LDA (VWN) gives B1 strontium monoxide (-1.6% uniaxial strain along [111]) a calculated minimum vertical band gap of 3.218 eV. When unstrained SrO (NaCl type, Fm-3m) is measured, the smallest direct gap is 5.79 eV (single crystal, 2 K, direct gap at X point).
LAK gives K2PbSnBi2 (P3m1) a calculated minimum vertical band gap of 0.315 eV.
HSE06 hybrid DFT predicts that magnesium dicarbide (P4$_2$/mnm, #136) has a calculated minimum vertical band gap of 4.024 eV.
r2SCAN meta-GGA predicts that moganite (silicon(IV) oxide) (+3% biaxial strain in the (100) plane, other dimensions held) has a calculated minimum vertical band gap of 6.659 eV. When unstrained SiO2 (P42/mnm) is measured, the optical gap is 8.75 eV (single crystal, 290 K, optical absorption threshold).
HSE06 hybrid DFT gives CsCdBiBr$_6$ (P312, #149) a calculated minimum vertical band gap of 4.474 eV.
PBEsol+D3 gives MgLaAgP$_2$ (P3m1, #156) (on the lattice of MgLaAuP2) a calculated minimum vertical band gap of 1.250 eV.
HSE06 hybrid DFT predicts that Zn2Cd3S2Te3 (Imm2) has a calculated minimum vertical band gap of 1.408 eV.
HSE06 hybrid DFT gives BaCaAgBi (F-43m) a calculated minimum vertical band gap of 0.620 eV.
HSE06 hybrid DFT gives Cd$_3$Zn$_2$Te$_5$ (I$\bar{4}$m2, #119) a calculated minimum vertical band gap of 1.709 eV. Measurements on Zn0.40Cd0.60Te (alloy, F-43m) find a band gap of 1.84 eV (film, 4.5 K, exciton photoluminescence plus binding energy).
GW (G0W0 from r²SCAN) gives barium fluorozirconate (Fm$\bar{3}$m, #225) a calculated minimum vertical band gap of 10.68 eV.
HSE06 hybrid DFT gives In$_2$GaP$_2$As (I$\bar{4}$m2, #119) (+3% biaxial strain in the (001) plane) a calculated minimum vertical band gap of 1.028 eV.
r²SCAN+rVV10 gives Sn$_2$Si$_3$Ge$_5$ (R3m, #160) (remark: doubtful: the gap is so narrow that the bands may be crossed or inverted) a calculated minimum vertical band gap of 0.030 eV.